Crystal	Symmetry	System	experiment	Functional	Remark	Result
Hf2ZrNiSi4	Pm	-	-	PET-OMat-S (machine-learned potential)	-	volume 16.3 Å³/atom
Li2CoCl4	Cmmm	-1.5% biaxial strain in the (001) plane	Li2CoCl4 (Cmmm): ordered moment 2.19 μB (for Co, in a crystal that orders only below 7 K, at 3.5 K, by neutron diffraction, on a powder)	PBEsol	-	largest spin moment on one atom 2.443 μB
Ca1 Pd5	P6/mmm	-	-	PBE	-	density of states within about 0.2 eV of the Fermi level 0.935 states/eV per atom
NiNbS4	P-6m2	+2.4% biaxial strain in the (0001) plane	-	vdW-DF-cx	-	volume 18.5 Å³/atom
Hf1 O6 Sr2 Ti1	I4/m	-	-	PBEsol	doubtful	hole mass (harmonic mean over directions) 1.899 m_e
Al7 Zr10	P-31m	-	-	BLYP	doubtful: it includes the strain energy of another functional's geometry	formation energy -0.34 eV/atom
Cd5 S3 Se3 Zn1	P3m1	-	-	MACE-MPA-0 (machine-learned potential)	-	volume 27.1 Å³/atom
HfV2Si6	C222	-	-	r2SCAN	-	volume 13.7 Å³/atom
MgSiNSb	P3m1	+2% uniaxial strain along [0001]	-	revPBE	-	energy relative to the unstrained cell 2.248 meV/atom; uniaxial stress, positive in tension 1.661 GPa
C5 Ge1 Sn6	Pmm2	-	-	PET-OMAD-S (machine-learned potential)	-	shear modulus (Hill average) 64.97 GPa; Young's modulus (Hill average) 162.4 GPa; Poisson's ratio (Hill average) 0.250; Vickers hardness (empirical estimate) 9.810 GPa; longitudinal speed of sound in a polycrystal 5.406 km/s; transverse speed of sound in a polycrystal 3.123 km/s
Al4 Mo1 Ti1	Amm2	-	-	PBEsol	-	formation energy -0.30 eV/atom
Na2O	Pn-3m	-	Na2O (Fm-3m): volume 14.25 Å³/atom (diffraction)	PBE	-	volume 21.8 Å³/atom
HfGeO4 (hafnium germanate)	P2_1/m	-	-	PBE	-	lowest optical phonon at the zone centre (negative if imaginary) 36.19 cm⁻¹; mean electronic relative permittivity 4.301; long-wavelength refractive index (mean over directions) 2.074
Cs3 F6 Mo1	Fm-3m	pressure: 15 GPa	-	PBEsol	-	lattice constant a 8.882 Å; density 5.770 g/cm³; mean distance to the nearest neighbour 2.256 Å; mean distance from the Cs site to its first shell of neighbours 3.014 Å
Ba3HfZr2O9	Cmmm	-	-	r2SCAN	doubtful	hole mass (harmonic mean over directions) 1.267 m_e
Ba2 Cd3 Li2 Sn3	Cm	biaxial ε∥ = -2.25%, (100) plane	-	PET-OMAD-S (machine-learned potential)	-	volume 25.9 Å³/atom
Cd5 S1 Te4	R3m	-	-	PBEsol	-	calculated smallest direct gap 0.259 eV
beta-trisilicon tetranitride	-	initial structure: P63	density 3.2 g/cm³ (β, whisker), a = 7.61, c = 2.92 Å (β)	PBEsol	-	density 3.151 g/cm³; mean distance to the nearest neighbour 1.741 Å; lattice constant a 7.648 Å; lattice constant c 2.919 Å; shortest distance from Si to another atom 1.738 Å
Cr1 O5 Pb2	C2/m	+1.6% [100] uniaxial strain, lateral dimensions fixed	-	LDA	-	energy relative to the unstrained cell 1.268 meV/atom; uniaxial stress, positive in tension 1.597 GPa
Ga2 Li3 S6 Sc1	-	atomically thin sheet	-	PET-OMat-S (machine-learned potential)	-	formation energy -1.06 eV/atom
Ga3 In1 N4	Pm	-	-	LDA	-	hole mass (harmonic mean over directions) 0.284 m_e
Co1 Cu1	P3m1	-	-	PET-OMat-S (machine-learned potential)	-	volume 11.3 Å³/atom
Cd1 Li2 Si1 Te4	I-4	+6.75% shear deformation between [100] and [001]	-	PBEsol	doubtful	mean electron effective mass 0.60 m_e
ZrO2 (zirconium(IV) oxide)	Pnma	-	-	revTPSS	-	hole mass (harmonic mean over directions) 2.038 m_e
Co1 Na2 O4 Sn1	C2/m	biaxial ε∥ = +1%, (001) plane	-	PBE	-	largest spin moment on one atom 2.499 μB; energy relative to the unstrained cell 1.400 meV/atom; mean in-plane stress, positive in tension 1.855 GPa
Cu1 In1 Ni1	P3m1	-	-	r2SCAN	-	density of states within about 0.2 eV of the Fermi level 0.494 states/eV per atom
YLuSi2O7	C2/m	-	-	PBE	-	lowest optical phonon at the zone centre (negative if imaginary) 63.48 cm⁻¹
SrCaHfTiO6	I-4	-	-	PBE	doubtful: it includes the strain energy of another functional's geometry	formation energy -3.25 eV/atom
Cd2 Si2 Sr1	P-3m1	-	-	MACE-MPA-0 (machine-learned potential)	-	formation energy -0.03 eV/atom
CaCu5-type YNi5	-	biaxial ε∥ = +3%, (0001) plane	-	WC	-	net magnetic moment 0.20 μB/atom
HfSiO4 (hafnium(IV) silicate)	P2_1	biaxial ε∥ = -3%, (001) plane	-	MACE-MPA-0 (machine-learned potential)	-	energy relative to the unstrained cell 2.246 meV/atom; mean in-plane stress, positive in tension -0.567 GPa
Co1 Fe2 Ni1	P4/mmm	-	-	PBE	-	density of states within about 0.2 eV of the Fermi level 1.080 states/eV per atom; mean Fermi velocity 3.112 10⁵ m/s; spin polarisation near the Fermi level -36.74 %; largest spin moment on one atom 2.537 μB